Computed values

We ran rigid-ion Morse (force field) on GeSiO4 (P-421m) (-1.2% biaxial strain in the (001) plane) and found that its energy difference ΔE with respect to the unstrained lattice is 3.857 meV atom⁻¹ and its ⟨σ∥⟩ (tension positive) is -5.958 GPa.
When TaVN2 (Amm2) (-0.8% biaxial strain in the (001) plane) is calculated with PBE, the calculated energy gap is 0.00 eV.
When κ-AlCo3C (Pm-3m) is calculated with PBE, the volume is 10.3 Å3/atom.
When trigonal ordered In0.5Al0.5N (No. 156) is calculated with PBEsol, the electron band mass is 0.15 m_e.
We ran PBE on rhombohedral ReTe2 (No. 160) (remark: doubtful: it includes the strain energy of another functional's geometry) and found that its ΔEf is 0.29 eV per atom.
We ran SCAN on rhombohedral ordered Ge0.2Si0.8 (No. 160) (uniaxially strained by +3% along [0001]) and found that its hole effective mass mh* harmonically averaged over directions is 0.200 m_e.
When trigonal MgZn4CdO6 (No. 156) (under biaxial strain of +1.6% in the (0001) plane) is calculated with PBE, the strain component in the direction normal to (0001) is -1.518 %.
We ran PBE on ZrTi9Ge6 (Amm2) and found that its DOS near EF (about ±0.4 eV) is 0.763 states/eV per atom.
We ran LDA on a 2D sheet of CuSe and found that its electron work function is 5.92 eV.
We ran r²SCAN+rVV10 on rhombohedral PbSiCSn (No. 160) (same cell size and shape as GeSiCSn) and found that its average nearest-neighbor distance ⟨dNN⟩ is 2.158 Å and its d_avg (Pb site to first-shell neighbours) is 2.677 Å.
We ran BLYP+D3(BJ) on rhombohedral ordered GaSe0.75S0.25 (No. 160) (under biaxial strain of -0.8% in the (0001) plane) and found that its calculated energy gap is 0.70 eV.
When rhombohedral MoIr (No. 166) is calculated with PBEsol, the cell parameter a is 2.732 Å, the unit-cell edge length c is 13.56 Å, the density is 16.37 g/cm^3, the average nearest-neighbor distance ⟨dNN⟩ is 2.732 Å, the shortest bond length from Ir to its first coordination sphere is 2.732 Å and the largest Ir–ligand distance in the first coordination shell is 2.756 Å.
When a 2D sheet of Ge is calculated with PBEsol, the average nearest-neighbor distance ⟨dNN⟩ is 2.339 Å, the thickness excluding van der Waals radii is 0.000 Å, the cell parameter a is 4.052 Å and the ⟨d⟩ from the Ge site to its 3 NNs is 2.339 Å.
When trigonal ordered Cd0.5Zn0.5Te (No. 156) (under biaxial strain of -2.4% in the (0001) plane) is calculated with rSCAN, the calculated energy gap is 1.08 eV.
We ran PBE on Sr2TiRuO6 (I4/m) (-3.6% biaxial strain in the (100) plane) and found that its volume is 11.8 Å3/atom.
We ran HSE06 on tetragonal ordered CaZr0.5Ti0.5O3 (No. 123) (same cell size and shape as Sr2ZrTiO6) and found that its calculated energy gap is 3.06 eV.
When hexagonal MoN (No. 194) is calculated with r2SCAN, the DOS near EF (about ±0.2 eV) is 0.367 states/eV per atom.
When a sheet of Ga2TeSe is calculated with r2SCAN, the minimum optical phonon frequency ω_min at the Γ point (imaginary modes negative) is 45.77 cm-1.
We ran HSE06@PBE on alpha-LiBO2 (under biaxial strain of -1.5% in the (001) plane) and found that its calculated energy gap is 7.34 eV. In the lab, unstrained LiBO2 (P21/c) shows an optical gap of 7.56 eV (vacuum-UV transmission cutoff).
When a sheet of AuBr (+2% biaxial strain in its plane) is calculated with PBE, the minimum optical phonon frequency ω_min at the Γ point (imaginary modes negative) is 29.53 cm-1.
When RhCd2 (P4/mmm) (+1.6% biaxial strain in the (001) plane) is calculated with PBEsol, the volume is 20.8 Å3/atom.
We ran PBEsol on cubic Co9S8 (No. 225) (under biaxial strain of -1% in the (001) plane) and found that its volume is 13.0 Å3/atom. Experimentally, unstrained Co9S8 (Fm-3m) has a volume of 14.39 Å³/atom (diffraction).
We ran PBE on tetragonal Rb4HCl3 (No. 123) and found that its hole effective mass mh* harmonically averaged over directions is 2.142 m_e.
When Li3N (P6/mmm) is calculated with PBEsol (remark: doubtful), the ε(0) is 11.0. Experimentally, Li3N (P6/mmm) has a static permittivity of 10.5 (in the basal plane, infrared reflectivity).
We ran PBEsol on rhombohedral ordered Hg0.8Zn0.2Se (No. 160) (uniaxially strained by -1% along [0001]) and found that its cell parameter a is 4.283 Å, its unit-cell edge length c is 52.02 Å, its density is 7.610 g/cm^3, its average nearest-neighbor distance ⟨dNN⟩ is 2.588 Å, its shortest bond length from Zn to its first coordination sphere is 2.435 Å and its largest Zn–ligand distance in the first coordination shell is 2.551 Å.
We ran PBE on rhombohedral ordered In0.5Ga0.5AlO3 (No. 146) (uniaxially strained by +3% along [11-20]) and found that its energy difference ΔE with respect to the unstrained lattice is 7.622 meV atom⁻¹ and its uniaxial stress (+ tensile, − compressive) is 8.302 GPa.
We ran revPBE on tetragonal Rb2PtCl4 (No. 123) (remark: doubtful) and found that its hole effective mass mh* harmonically averaged over directions is 8.581 m_e.
We ran PET-OMat-S (machine-learned potential) on tetragonal AgNi3Al4 (No. 123) and found that its G_VRH is 55.77 GPa, its Young's modulus E in the Hill approximation is 147.2 GPa, its elastic stiffness constant C11 is 186.8 GPa, its elastic stiffness constant C12 is 113.6 GPa, its elastic stiffness constant C13 is 115.8 GPa and its elastic stiffness constant C33 is 163.4 GPa.
When rocksalt SrS (uniaxially strained by +3% along [001], zero transverse strain) is calculated with GW (G₀W₀@PBEsol), the calculated energy gap is 4.00 eV. Experimentally, unstrained SrS (Fm-3m) has a band gap of 4.32 eV (an indirect gap, at an unstated temperature).
We ran rev-vdW-DF2 on trigonal ordered Sn2.5Ge0.5C2 (No. 156) and found that its DOS near EF (about ±0.2 eV) is 0.226 states/eV per atom.
We ran LDA on tetragonal ordered Mg0.4Cd0.2Hg0.4Se (No. 119) (same cell size and shape as Mg2CdHg2S5) and found that its calculated minimum vertical band gap is 0.622 eV.
When tetragonal CoSi2 (No. 139) is calculated with LDA, the DOS near EF (about ±0.2 eV) is 0.353 states/eV per atom and the ⟨vF⟩ is 5.877 10⁵ m/s.